Calculations on CuMgO₄H₄ (space group Pm) with r2SCAN+D3 yield a magnetic moment of 0.00 μB per atom.
Calculations on Tl₃CeLi₄ (space group Im3̄m) with DFT-PBE yield a mass per unit volume of 7.18 g/cc, an energy above the lowest-energy combination of other phases of 156 meV atom⁻¹, a cohesive energy Ec of 2.20 eV per atom and a DOS at EF of 0.78 per eV per atom.
Calculations on Ir3PtSi4 (space group Pm) with DFT-r2SCAN yield a magnetic moment of 0.00 μB per atom.
Calculations on TaMgS₃ (space group Cmcm) with DFT-PBE yield a magnetic moment of 0.00 μB per atom.
Calculations on FeTiGe (space group Pnma) with DFT-r2SCAN yield a mass per unit volume of 6.83 g/cc, an energy above the lowest-energy combination of other phases of -51 meV atom⁻¹, a cohesive energy Ec of 4.92 eV per atom and a DOS at EF of 0.25 per eV per atom.
Calculations on FeV₂P₃ (space group R3̄c) with DFT-r2SCAN yield a mass per unit volume of 5.07 g/cc, an energy above the lowest-energy combination of other phases of 136 meV atom⁻¹, a cohesive energy Ec of 4.65 eV per atom and a DOS at EF of 0.68 per eV per atom.
Calculations on Mn₂ZnO₄F₂ (space group P4₂/mnm) with DFT-PBE yield a maximum local magnetic moment of 2.14 Bohr magnetons, a Js of 0.00 T and a lowest energy among non-FM spin configurations, referenced to FM of -56 meV per magnetic atom.
Calculations on VMnMgF₆ (space group P4₂nm) with r2SCAN+U yield a mass per unit volume of 3.70 g/cc.
Calculations on CrMo₂Si₆ (space group I4/mmm) with DFT-r2SCAN yield a mass per unit volume of 5.94 g/cc, an energy above the lowest-energy combination of other phases of 17 meV atom⁻¹, a cohesive energy Ec of 5.14 eV per atom and a DOS at EF of 0.06 per eV per atom.
Calculations on ZnV₂B₂ (space group P6̄m2) with DFT-PBE yield a modulus of rigidity of 115 GPa and a modulus of elasticity of 279 GPa.
Calculations on C₅H₈N₂Cl₂ (space group Cmcm) with r2SCAN+D4 yield an atomic volume of 11.0 Å³/atom.
Calculations on MgSrLi₂P₂ (space group P2/m) with DFT-r2SCAN yield a calculated band gap of 1.38 eV.
Calculations on Fe₂BiAcO₆ (space group R3) with a switching path (energies and Berry phases in r2SCAN+rVV10) yield an ideal switching field of 9.2 MV/cm.
With DFT-r2SCAN, we obtain for Li4PbO4 (space group Cmcm) a magnetic moment of 0.00 μB per atom.
With DFT-r2SCAN, we obtain for GaCaO₂Cl (space group C2/m) a calculated direct gap Eg^dir of 4.89 eV.
Calculations on lautite (CuAsS) with HSEsol yield an E_form of -0.28 eV per atom. Experimentally, it has a formation enthalpy of -64.11 kJ/mol, or -0.2215 eV/atom (298 K, EMF with Cu+ solid electrolyte).
Calculations on Cr₂CsOS₂ (space group Pmma) (double counting: fixed, kelvin: 600) with PBEsol+DMFT at 600 K with a fixed double counting yield a relative DMFT spectral weight of the magnetic ions at the poorer gap edge (taken as 0 for no gap or a gap set by a wide band) of 0.0 %.
Calculations on monoclinic NaSbS2 (space group C2/c) with DFT-HSE06 yield a calculated direct gap Eg^dir of 1.45 eV. When NaSbS2 (alloy, Fm-3m) is measured, the smallest direct gap is 2.0 eV (film, optical absorption).
Calculations on GaOs₄Ti₂As (space group P4/mmm) with DFT-r2SCAN yield a mass per unit volume of 14.71 g/cc, an energy above the lowest-energy combination of other phases of 139 meV atom⁻¹, a cohesive energy Ec of 6.32 eV per atom and a DOS at EF of 0.07 per eV per atom.
Calculations on NiGeTeO₆ (space group R3) with DFT-r2SCAN yield a compression modulus of 164 GPa.
Calculations on CaHfB₂O₆ (space group R3̄) with DFT-PBE yield a calculated direct gap Eg^dir of 5.04 eV.
Calculations on PaLuCeO₆ (space group Cmcm) with DFT-HSE06 yield a calculated direct gap Eg^dir of 3.54 eV and a mass per unit volume of 9.35 g/cc.
With DFT-r2SCAN, we obtain for Sn₂Ga₃Zn₃Ni₈ (space group Pm3̄m) (no spin) a mass per unit volume of 9.10 g/cc, a cohesive energy Ec of 3.76 eV per atom and a DOS at EF of 0.433 per eV per atom.
Calculations on In₃Au₂Pd (space group Cmcm) with DFT-r2SCAN yield a modulus of rigidity of 19 GPa and a modulus of elasticity of 52 GPa.